Computed values

Crystal & Space group & System & observed & Functional & Result \\
\hline
In3 S1 Se2 & #8 & nanosheet, 2 layers thick & - & r2SCAN+D3(BJ) & cleavage energy 0.26 J m⁻² \\
Ca2 Hg1 Sn1 & #139 & - & - & GGA-PBEsol & maximum zone-centre vibrational frequency of the computational cell 180.6 cm^-1 \\
Bi2NbVO8 & I-4m2 & (100) surface, 7.4 Å film & - & PET-MAD-S 1.6+D3(BJ) (machine-learned potential) & E$_{surf}$ 0.50 J m⁻² \\
Al1 Li1 & #166 & at a (111) biaxial strain of +2% & - & GGA-PBEsol & near-Fermi-level density of states (DOS, window half-width ≈ 0.4 eV) 0.172 states/eV per atom \\
W2S3Se & C2/m & Bi substituting for W (next to 4 S and 2 Se), 1 in 8 & - & MACE-MPA-0+D3(BJ) (machine-learned potential) & ΔE$_{sub}$ 5.43 eV \\
TiS & P63/mmc & (10-10) surface, 11.3 Å film & - & GGA-PBE & average nearest-neighbour interatomic distance 2.421 Å; film thickness t from the outermost nuclear positions 10.47 Å; closest atom–atom distance 2.341 Å \\
Hf3 Mo2 N8 W3 & #6 & - & - & PET-OMat-S (machine-learned potential) & E$_{form}$ -0.87 eV/atom \\
bcc K(111) slab & - & thickness t = 7.6 Å & bulk K (Im-3m): band gap = 0 eV (a metal, no gap) & GGA-PBE & computed band-gap energy 0.00 eV \\
Ag1 Mg2(001) slab & #139 & thickness t = 5.0 Å & - & GGA-PBEsol & average nearest-neighbour interatomic distance 2.817 Å; film thickness t from the outermost nuclear positions 3.108 Å; closest atom–atom distance 2.817 Å \\
Ag1 Co2(110) slab & #139 & thickness t = 7.5 Å & - & EAM (force field) & E$_{surf}$ 1.46 J m⁻² \\
InGaSeTe & R3m & Si substituting for Ga, 25% Si & - & r2SCAN+D3(BJ) & length of lattice vector a 4.046 Å; length of lattice vector c 25.22 Å; mean dopant-site bond length (CN = 4) 2.646 Å; atomic volume change ΔΩ/Ω$_{0}$ -0.552 % \\
S4 Ta1 W1 & #51 & nanosheet, 4 layers thick & - & optB88-vdW & work function φ 6.10 eV \\
As2 Ge1 Mg1(110) slab & #122 & thickness t = 8.4 Å & - & r²SCAN & computed min. direct gap 1.090 eV \\
Bi1 Sb3 Te6 & #6 & nanosheet, 1L & - & r2SCAN+D4 & CBM depth below vacuum 4.11 eV \\
S2 Sn1(001) slab & #227 & thickness t = 7.8 Å & S2 Sn1 (2H polytype, hexagonal layered, P-3m1): ionisation energy = 6.44 eV (single crystal, (001) face, 300 K, XPS valence band and secondary electron cut-off) & GGA-PBEsol & VBM depth below vacuum 5.99 eV \\
Cd1 Hg1 S1 Se1(11$\bar{2}$0) slab & #160 & thickness t = 8.5 Å & - & DFT-LDA & CBM depth below vacuum 4.75 eV \\